Computed values

Within r²SCAN, the (110) facet of CaO (calcium oxide) [Cmcm, #63] is found to have a surface energy of 0.90 J/m². Experimentally, CaO (Fm-3m) has a mean surface energy of 1.37 J/m² (powder, 296 K, surface enthalpy from heat of solution, heat of dissolution).

Within GIPAW in r2SCAN-L, on the structure from r2SCAN, NaGa2Hf2N5 (sodium gallium hafnium nitride) [P6_3mc, #186] (element: Ga) is found to have a mean shift of ⁷¹Ga of 296 ppm and a largest span of ⁷¹Ga's shielding of 242 ppm.

perovskite TiPrO3 was studied in r²SCAN, where its density equals 6.37 g/cm³ and its energy above competing phases equals -10 meV/atom.

Within LDA, Sb7Te [P3m1] is found to have a formation energy of 0.09 eV per atom.

Within r²SCAN, NaSrPd4Si4 [Cmmm] is found to have a shear modulus of 37 GPa and a Young's modulus of 98 GPa.

MoSeS [P3m1, #156] was studied in r²SCAN, where its electronic permittivity by r2SCAN equals 12.50.

Within r²SCAN, the (010) facet of Pd-Bi compound PdBi2 [Pnnm, #58] is found to have a surface energy of 0.64 J/m².

Within r2SCAN+rVV10, CaPbS2 (calcium lead sulfide) [R-3m, #166] is found to have a theoretical band gap of 2.11 eV.

Within HSE06, Mg4N2S [Pnma, #62] is found to have a theoretical band gap of 3.10 eV.

Within r2SCAN+rVV10, LaTh2Ni [Pnma] is found to have a volume of 27.4 Å³ per atom.

Within r²SCAN, Mg2Cu [Fddd] (slab: large) is found to have an adsorption energy of H by r2SCAN of -0.35 eV, an adsorption energy of N by r2SCAN of -0.45 eV and an adsorption energy of H less that of N by r2SCAN of 0.09 eV.

AgGa5S8 (silver gallium sulfide) [P-4, #81] was studied in r2SCAN+rVV10, where its density equals 4.02 g/cm³, its energy above competing phases equals 19 meV/atom and its cohesive energy equals 3.81 eV/atom.

Within optB86b-vdW, RuO4 (ruthenium oxide) [C2/c, #15] is found to have a formation energy of -0.76 eV per atom. In the lab, RuO4 (C2/c) shows a formation enthalpy of -240 kJ/mol (monoclinic, 298 K).

Sr15Ti16N32 [P4mm] was studied in PBEsol, where its net magnetic moment equals 0.00 μB per atom.

Zr10Pb3B16 (zirconium lead boride) [P3m1, #156] was studied in r²SCAN, where its formation energy equals -0.90 eV per atom.

The (11-2) facet of Ca3Ba2Si2N6 [C2/m, #12] was studied in r²SCAN, where its surface energy equals 0.80 J/m².

Within r2SCAN+rVV10, the (221) surface of CoZn3 [Pm-3m] is found to have a work function of 4.46 eV.

Within PBEsol, TaNbC (tantalum niobium carbide) [Pnma, #62] is found to have a bulk modulus of 260 GPa.

SiSe2 [P4_2/nmc, #137] was studied in HSE06+D3, where its theoretical band gap equals 1.82 eV. In the lab, SiSe2 (phase not stated) shows a band gap of 2.4 eV.

Ag3ReO4Se [P213] was studied in r²SCAN, where its formation energy equals -0.93 eV per atom.

The (011) facet of LaI2Br [Cmcm, #63] was studied in r2SCAN+rVV10, where its surface energy equals 0.10 J/m².

BaTiN2 [Pbca] was studied in r²SCAN, where its net magnetic moment equals 0.00 μB per atom.

BaZn2As2 [P-3m1] was studied in HSE06, where its theoretical band gap equals 1.00 eV. When BaZn2As2 (tetragonal ThCr2Si2-type (beta), I4/mmm) is measured, the band gap is 0.23 eV (ceramic, four-probe dc conductivity).

Within rev-vdW-DF2, Rb2Zr2S3 (rubidium zirconium sulfide) [R-3m, #166] is found to have a theoretical band gap of 0.00 eV.

Ag12Ti5SnS18 (silver titanium tin sulfide) [P2_1, #4] was studied in r2SCAN+rVV10, where its net magnetic moment equals 0.00 μB per atom.

TiGeO4 [I-4m2, #119] was studied in r2SCAN+rVV10, where its formation energy equals -2.57 eV per atom.

VAlSi30C32 [P-43m] was studied in r2SCAN+rVV10, where its shear modulus equals 188 GPa and its Young's modulus equals 441 GPa.

RuAlHg7Ag16Si7O32 [Cmm2, #35] was studied in HSE06, where its theoretical band gap equals 1.09 eV.

Within r2SCAN+rVV10, the (10-13) surface of K2Hg [P63/mmc] is found to have a work function of 2.26 eV.

Lu2Mn3O7 (lutetium manganese oxide) [Pnnm, #58] was studied in r²SCAN, where its net magnetic moment equals 0.00 μB per atom.

Within r²SCAN, Y2Zr5N8 (yttrium zirconium nitride) [C2/m, #12] is found to have a volume of 13.4 Å³ per atom.

Within r²SCAN, the Zr-Fe-Co-Al compound Zr4Fe6CoAl [P-3m1, #164] is found to have a theoretical band gap of 0.00 eV.